DFT results

DFT-PBEsol run on Cs2Sn2Cl3Br3 [P4mm, tetragonal], (110) biaxial strain, ε∥ = +1.6%, ε⊥ = 0 finished: electron band mass = 0.36 mₑ
AM05 run on Ni-Ag-Zn compound NiAg2Zn [P4/mmm, tetragonal] finished: volume = 14.2 Å³ per atom
DFT-PBE run on B6N5P [Cm], +2.4% biaxial strain in the (001) plane finished: computed minimum vertical band gap = 2.135 eV
DFT (r2SCAN) run on trigonal tellurium finished: volume = 36.0 Å³ per atom; vs measured: volume = 33.94 Å³/atom (diffraction)
PET-OMAD-S (machine-learned potential) run on ordered GeSe0.25Te0.75 [C2/m, monoclinic] finished: heat of formation = -0.12 eV atom⁻¹
DFT-PBEsol run on Ti-In compound TiIn2 [I4/mmm, tetragonal] finished: Fermi velocity averaged over the Fermi surface = 3.797 10⁵ m/s, Drude ħω_p (rms average over x, y and z) = 3.277 eV, basal-plane Drude plasma energy ħω_p = 3.546 eV, ωp ∥ c = 2.662 eV, orientationally averaged ρλ figure of merit = 23.30 10⁻¹⁶ Ω m², (ρλ)_ab = 21.37 10⁻¹⁶ Ω m²
hybrid DFT (HSE06) run on ordered Sn0.375Si0.625 [Pm, monoclinic] finished: computed band gap = 0.64 eV
PET-MAD-S 1.6 (machine-learned potential) run on ThCr2Si2-type LaCo2Si2 [I4/mmm] finished: softest optical mode frequency at q = 0 (negative if unstable) = 135.8 cm⁻¹
DFT (r2SCAN) run on zincblende silicon carbide (remark: doubtful: it includes the strain energy of another functional's geometry) finished: energy per atom referenced to the P3m1 structure = -511.8 meV/atom
GW (G0W0 from PBE) run on WMoO6 [Pmm2] finished: computed band gap = 0.87 eV
DFT (LDA) run on hafnium diselenide, freestanding sheet finished: electron band mass = 0.29 mₑ
GFN1-xTB (tight binding) run on ordered InP0.6As0.4 [R3m, rhombohedral] finished: polycrystalline shear modulus in the Voigt-Reuss-Hill approximation = 19.02 GPa, VRH Young's modulus = 51.69 GPa, second-order elastic constant C11 = 90.87 GPa, second-order elastic constant C12 = 48.47 GPa, second-order elastic constant C13 = 43.31 GPa, second-order elastic constant C33 = 98.55 GPa
DFT-PBE run on Li16Ta2N8O [R-3, rhombohedral], (0001) biaxial strain, ε = -1.5% (remark: doubtful) finished: directional harmonic mean hole mass ⟨1/mh*⟩⁻¹ = 2.829 mₑ
DFT-PBEsol run on quaternary Heusler CrFeCoGa [F-43m] (remark: doubtful) finished: crystallographic density Dx = 8.139 g/cm³, mean NN distance = 2.502 Å, a-axis lattice constant = 5.779 Å, ⟨d⟩ from the Ga site to its 8 NNs = 2.502 Å; vs measured: a = 5.79 Å (polycrystal, 295 K, X-ray diffraction)
HSE06@PBE run on Sn2HfSiO8 [R3m, rhombohedral] finished: computed band gap = 4.72 eV
SCC-DFTB (tight binding) run on 2H-elemental silver, (0001) biaxial strain, ε = -1.5% finished: volume = 19.0 Å³ per atom; vs measured: unstrained Ag (P63/mmc): volume = 17.81 Å³/atom (diffraction)
r²SCAN+D3(BJ)-ATM run on lithium gold oxide (LiAuO) [I4/mmm, tetragonal] finished: heat of formation = -1.09 eV atom⁻¹
DFT-PBE run on barium niobium ruthenium oxide (Ba2NbRuO6) [Fm-3m, cubic] finished: N(E) within ~0.2 eV of EF = 0.344 states/eV per atom, spin polarisation near the Fermi level = -84.86 %, largest atomic spin magnetic moment = 0.761 Bohr magnetons
DFT-PBE run on hcp platinum, (0001) biaxial strain, ε = +4.5% (remark: doubtful) finished: N(E) within ~0.2 eV of EF = 2.380 states/eV per atom
hybrid DFT (HSE06) run on palladium selenite, freestanding sheet, biaxial strain ε∥ = +3% finished: ionization energy = 6.72 eV
PET-MAD-S 1.6 (machine-learned potential) run on Co-Cu-Sn compound CoCuSn2 [P-3m1, trigonal], (11-20) biaxial strain, ε = -1.5% finished: volume = 17.4 Å³ per atom
PET-OMat-S (machine-learned potential) run on NaLaPI [P4/mmm] finished: softest optical mode frequency at q = 0 (negative if unstable) = -71.41 cm⁻¹
DFT-PBE run on ordered Ta0.2Nb0.8N [R-3m, rhombohedral], under 6 GPa pressure finished: change in cell volume = -1.829 %
PBE0@PBE run on W2TeO9 [Cmmm, orthorhombic], under +3% shear between [001] and [010] finished: computed minimum vertical band gap = 3.673 eV
PBE+D3(BJ) run on ordered Hf0.5Zr0.5Se2 [P-3m1, trigonal], (0001) biaxial strain, ε = +0.75% (remark: without LO-TO splitting) finished: highest-frequency Γ mode without LO–TO splitting = 254 cm⁻¹
DFT-PBEsol run on HfTi3O8 [Cm], +4.5% shear strain between [100] and [010] finished: mean NN distance = 1.871 Å, shortest bond length from Ti to its first coordination sphere = 1.737 Å, longest Ti–neighbour distance in the first coordination sphere = 2.136 Å
hybrid DFT (HSE06) run on scandium indium yttrium nitride (Sc4In3YN8) [Pm, monoclinic], (001) biaxial strain, ε = -1.6% finished: computed band gap = 1.93 eV
DFT (LDA) run on ordered TiGa0.5Al0.5 [Cmmm, orthorhombic], (100) biaxial strain, ε∥ = +1.5%, ε⊥ = 0 finished: N(E) within ~0.2 eV of EF = 0.861 states/eV per atom, Fermi velocity averaged over the Fermi surface = 3.143 10⁵ m/s
EAM (force field) run on Cu4Al3 [C2/m], +2% biaxial strain in the (001) plane finished: E_strain = 4.578 meV/atom, half-trace of the in-plane stress tensor (compression negative) = 2.743 GPa
DFT-PBE run on Ni6Sn4C [P63/mmc] finished: a-axis lattice constant = 5.409 Å, c-axis lattice parameter = 12.97 Å
PBE+D3(BJ) run on molybdenum chromium oxide (MoCrO6) [Pm, monoclinic] (remark: doubtful) finished: directional harmonic mean hole mass ⟨1/mh*⟩⁻¹ = 2.185 mₑ
DFT (r2SCAN) run on zirconium niobium nitride (ZrNb2N3) [C2/m, monoclinic] finished: heat of formation = -1.46 eV atom⁻¹